Computed values

δ-GaSe | PBEsol+D3 | mean atomic volume: 23.7 Å^3/atom; vs experiment: volume = 24.41 Å³/atom (diffraction)
tetragonal W₂V in I4/mmm, tetragonal | rev-vdW-DF2 | D(E) averaged from about 0.2 eV below to about 0.2 eV above EF: 0.452 states/eV per atom | mean carrier speed at the Fermi energy: 6.895 10⁵ m/s
InBiSe in P21/m | r2SCAN+D3(BJ) | average distance from the In site to its 4 nearest neighbors: 2.730 Å
Au3Cd2 in I4/mmm, on the lattice of Au3Ag2 | LDA | D(E) averaged from about 0.2 eV below to about 0.2 eV above EF: 0.293 states/eV per atom
orthorhombic B₃N₂As in C222, orthorhombic, in the B₃N₂P lattice | evGW@r2SCAN | theoretical minimum vertical band gap: 1.835 eV
TiPdZn2 in F-43m | PET-MAD-S 1.6 (machine-learned potential) (remark: without LO-TO splitting) | highest Γ-point phonon frequency: 242 cm^-1
half-Heusler IrHfSb | PET-OMAD-S (machine-learned potential) | incompressibility: 163 GPa
monoclinic Y₂C₃N₆ in C2/m, monoclinic | PBEsol | isotropic shear modulus μ (Hill approximation): 45.37 GPa | Young's modulus (Voigt–Reuss–Hill average): 119.5 GPa | ν (Hill average): 0.317 | polycrystalline longitudinal sound velocity: 6.851 km/s | transverse elastic wave velocity in the polycrystal: 3.548 km/s
orthorhombic Zr₄CN in Cmmm, orthorhombic, +2% isotropic strain within the (010) plane | r2SCAN | a: 7.855 Å | length of lattice vector b: 7.632 Å | unit-cell parameter c: 3.423 Å | ρ_calc: 6.325 g/cc | nearest-neighbor distance averaged over all atoms: 2.293 Å | d_min(Zr–first shell): 2.258 Å
inverse perovskite InLa₃O | LDA | ν (Hill average): 0.277 | polycrystalline longitudinal sound velocity: 4.251 km/s | transverse elastic wave velocity in the polycrystal: 2.362 km/s | elastic-constant Debye temperature TD: 269.7 K
Cs2TlVSe4 in I-42m | PBEsol+U | average high-frequency dielectric constant: 5.491 | mean long-wavelength refractive index: 2.343
monoclinic ZnCd₅S₄Te₂ in Cm, monoclinic | rev-vdW-DF2 | ΔHf: -0.60 eV per atom